compound & space group & system & functional & computed bandgap energy [eV] & lab value \\
\hline
Nb$_{2}$TaTe$_{8}$W & Imm2 & - & rVV10 & 0.0 & - \\
Ge$_{2}$Hf$_{3}$ & P4/mbm & +6.75% shear strain between [001] and [110] & r²SCAN & 0.0 & unstrained Ge2Hf3 (P4/mbm): band gap = 0 eV (metallic, no gap) \\
C6H10Br2HgN2S4 & P-1 & at 1.5 GPa & HSE06+D3 & 4.0 & - \\
YNi2B2 & Fddd & +2% uniaxial strain along [001] & HSE06 & 0.0 & - \\